As measured, undoped AgAlO2 (3-layer polytype, R-3m) has a band gap of 3.2 eV (powder, diffuse reflectance). ωB97X gives Hg substituting for Al in delafossite AgAlO2 [R-3m] (1 in 7) a calculated largest spacing between adjacent energy levels near the Fermi level of 3.677 eV, a calculated gap between the highest occupied and lowest unoccupied levels of 0.000 eV, a M_tot per cell of 0.999 μ_B and a maximum local spin moment of 0.149 μ_B.